compound & symmetry & case & experiment & theory & remark & result \\
\hline
ordered Hf0.5Ti2.5N2 & P-1, triclinic & substitutional sulfur impurity at the nitrogen site (SN) (next to 1 Hf and 5 Ti), 1/12 substitution & - & r²SCAN & - & average DOS within approximately ±0.4 eV of the Fermi level 0.572 states/eV per atom \\
Mo5Nb3 & Im-3m, cubic & neutral molybdenum on the niobium site (MoNb), Nb-rich environment, 32 atoms per supercell & - & r²SCAN+SOC & - & ΔE_f 0.40 eV \\
PbAl7Cu4Ca & C2, monoclinic & near pair & - & PET-OMAD-S (machine-learned potential) & - & defect pairing energy (negative when pairing is favourable) 0.061 eV \\
MoTa2HfC3(11-20) slab & R3m, rhombohedral & film 4.7 angstroms in thickness & - & r²SCAN & - & mean NN distance 2.061 angstrom; separation of the film's two opposite outermost atomic planes 3.185 angstrom; shortest interatomic distance 1.971 angstrom \\
Ni3Ta & - & (0001) film, ~13 Å thick & - & vdW-DF-cx & - & calculated electronic band gap 0.00 eV \\
RuW2Ta2 & I4/mmm, tetragonal & neutral ruthenium on the tantalum site (RuTa), 25 atoms per supercell & - & DFT-LDA & - & average DOS within approximately ±0.4 eV of the Fermi level 0.696 states/eV per atom \\
SbBO3 & P-1 & sheet, 4 layers & - & DFT-LDA & - & electron affinity (EA) 3.08 eV \\
tetragonal CdCu2GeSe4 & - & substitutional zinc impurity at the copper site (ZnCu), 1/8 substitution & - & HSE & doubtful: it includes the strain energy of another functional's geometry & ΔE_sub 0.32 eV \\
Cr3N2 & R-3c, rhombohedral & - & - & GGA-PBEsol & - & volume per atom 8.8 A^3/atom \\
BiRuSc2 & P4/mmm, tetragonal & substitutional manganese impurity at the scandium site (MnSc), 1/16 substitution & - & r²SCAN & doubtful & ΔE_sub 1.20 eV \\
In6P2As3Sb & P1, triclinic & substitutional sulfur impurity at the phosphorus site (SP) (site 1 of 2), 1/4 substitution & - & HSE & doubtful: it includes the strain energy of another functional's geometry & ΔE_sub 0.08 eV \\
ordered InP0.6As0.4 & C2, monoclinic & - & InP0.6As0.4 (alloy, F-43m): band gap 0.93 eV (film, 4 K, photoluminescence) & r²SCAN & - & calculated electronic band gap 0.64 eV \\
Zn5Hg2Se2Te5 & P1, triclinic & - & - & rMS-RPBEl & - & calculated widest gap in the density of states around E_F 0.421 eV; calculated energy gap between occupied and unoccupied states 0.421 eV \\
Hf3Te2 & I4/mmm, tetragonal & - & - & DFT-LDA & - & average DOS within approximately ±0.4 eV of the Fermi level 0.647 states/eV per atom \\
Ni5Zn2As & I4/mmm & (100) surface, 7.2 Å film & - & GGA-PBEsol & - & surface energy per unit area 1.86 J/m2 \\
TaAl6 & I4/mmm & (101) surface, 8.4 Å film & - & r²SCAN & - & work function 3.99 eV \\